First-principles data

formula & symmetry & system & measured & method & result \\
\hline
holmium thorium sulfide Ho5Th3S6 & R-3m, #166 & - & - & DFT (r2SCAN) & density 8.46 g/cm3; E_compound − E_competing phases 144 meV atom⁻¹; DOS at EF 0.71 per eV per atom \\
orthorhombic silicon diphosphide & Pbam, #55 & - & SiP2 (phase not stated): bulk modulus = 128.4 GPa (298 K) & r2SCAN+rVV10 & incompressibility 26 GPa \\
lithium calcium germanate (Li2CaGeO4) & I-42m, #121 & - & - & DFT (r2SCAN) & elastic shear modulus 51.2 GPa; E 130 GPa \\
hafnium beryllium germanide Hf5BeGe3 & P63/mcm, #193 & - & - & DFT (r2SCAN) & volume per atom 17.5 Å³ per atom \\
uranium platinum gallium silicide UPt2GaSi & P4/nmm, #129 & - & - & DFT (r2SCAN) & formation energy from the elements -0.90 eV/atom \\
Ca2Mg15Ag2 & R-3m & - & - & DFT (r2SCAN) & density 2.41 g/cm3; E_compound − E_competing phases 81 meV atom⁻¹; cohesive energy per atom 1.89 eV/atom; DOS at EF 0.47 per eV per atom \\
intermetallic Ca2Pt2Zn & C2/c, #15 & - & - & DFT (r2SCAN) & density 8.44 g/cm3; E_compound − E_competing phases 8 meV atom⁻¹; cohesive energy per atom 4.34 eV/atom; DOS at EF 0.34 per eV per atom \\
cubic perovskite strontium manganese trioxide & - & - & SrMnO3 (4H hexagonal perovskite, P63/mmc): band gap = 2.5 eV (film, UV-Vis transmission) & hybrid DFT (HSE06) & calculated energy gap 1.94 eV \\
α-lithamide & I-4, #82 & - & formation enthalpy = -180 kJ/mol (tetragonal) & hybrid DFT (HSE06) & formation energy from the elements -0.53 eV/atom \\
aluminum vanadium molybdenum oxide Al2V3Mo7O18 & P1, #1 & transition: Curie & - & r2SCAN+U linear response & Weiss constant θ from linear-response Jij -1054 K; spin-wave bandwidth (linear response) 280 meV \\
sodium nickel bromide Na2NiBr4 & Cmmm, #65 & - & - & r2SCAN+rVV10 & density 3.78 g/cm3; E_compound − E_competing phases 47 meV atom⁻¹; cohesive energy per atom 3.15 eV/atom \\
diamminedichloronickel(II) (Ni(NH3)2Cl2) & Imm2, #44 & - & - & r2SCAN+rVV10 & formation energy from the elements -0.63 eV/atom \\
manganese ruthenium phosphide Mn2RuP2 & P-4m2, #115 & - & - & DFT (r2SCAN) & maximum on-site magnetic moment 2.86 μB; spontaneous magnetization 1.03 T; magnitude of the spin polarisation P at the Fermi energy 68 %; lowest energy among non-FM spin configurations, referenced to FM 42.4 meV per magnetic atom \\
cesium silver bismuth selenide Cs4AgBiSe & R3m, #160 & - & - & DFT (r2SCAN) & volume per atom 50.8 Å³ per atom \\
C15 TiFe2 & Fd-3m, #227 & - & TiFe2 (hexagonal, P63/mmc): formation enthalpy = -87.4 kJ/mol (298 K) & DFT-PBE & formation energy from the elements -0.30 eV/atom \\
C3N4 & I-43d & no spin & - & DFT (r2SCAN) & elastic shear modulus 402 GPa; E 934 GPa \\